compound & space group & system & functional & cell volume per atom [Å³/atom] & expt. \\
\hline
Hg2STe & Pmc21 & - & r²SCAN & 30.6 & - \\
C8H8N4O2 & P21/c & under an applied pressure of 1 GPa & HSE06+D3 & 8.4 & C8H8N4O2 (P21/c) at ambient pressure: volume 8.95 Å³/atom (100 K, diffraction) \\
SrCaO4 & C2 & - & HSE & 14.0 & - \\
YbZn2P2 & P-3m1 & - & r²SCAN & 18.4 & volume 19.02 Å³/atom (diffraction) \\
Cd4Fe3Ru & P4/mmm & - & GGA-PBEsol & 15.4 & - \\
Bi2MnCa3O9 & P-3m1 & - & HSE & 13.7 & - \\
tetragonal SnSrO3 & - & under an applied pressure of 6 GPa & HSE & 12.8 & SnSrO3 (Pnma) at ambient pressure: volume 13.07 Å³/atom (diffraction) \\
Pt5Si3 & Pbam & - & HSE & 14.9 & - \\
MgZrIrAl & F-43m & - & GGA-PBEsol & 16.3 & - \\
Al6Ga2Fe & P-62m & - & WC & 15.7 & - \\
S & P21/c & under uniaxial strain of -1.2% in the [001] direction & PET-OMAD-S+D3(BJ) (machine-learned potential) & 21.9 & unstrained S (Fddd): volume 25.52 Å³/atom (diffraction) \\
FeB2 & Pmmn & - & r²SCAN & 7.6 & FeB2 (P6/mmm): volume 8.12 Å³/atom (diffraction) \\
AlCd4Ca5 & P4/mmm & - & r²SCAN+SOC & 27.4 & - \\
KCsTeSe & P3m1 & - & HSE & 45.2 & - \\
hcp Co & P63/mmc & moments aligned in the same direction & SOGGA & 10.3 & Co (P63/mmc): volume 11.08 Å³/atom (diffraction) \\
VMo3S8 & P-6m2 & +0.75% (0001) biaxial strain & rev-vdW-DF2 & 17.9 & - \\
CrB-type MnB & - & +1% (001) biaxial strain & GGA-PBEsol & 8.2 & unstrained MnB (Pnma): volume 8.58 Å³/atom (diffraction) \\
hexagonal Ta2N & P-31m & -1.5% (0001) biaxial strain & LDA & 12.6 & - \\
ordered Al0.5Ga0.5N & P3m1 & under uniaxial strain of +1.2% in the [0001] direction & GGA-PBEsol & 11.0 & - \\
Cr3Si-type Nb3Si & - & under uniaxial strain of +0.8% in the [001] direction & GGA-PBEsol & 16.3 & unstrained Nb3Si (Pm-3m): volume 18.79 Å³/atom (diffraction) \\
In3CuSb2Se2 & P-4m2 & - & SG4 & 29.0 & - \\
NiIr2 & P-3m1 & +0.75% (11-20) biaxial strain & HSE12s & 13.0 & - \\
Y3In3Se2S4 & P1 & - & GGA-PBEsol & 25.6 & - \\
Ga2Ir4VMg & P4/mmm & - & r²SCAN & 14.0 & - \\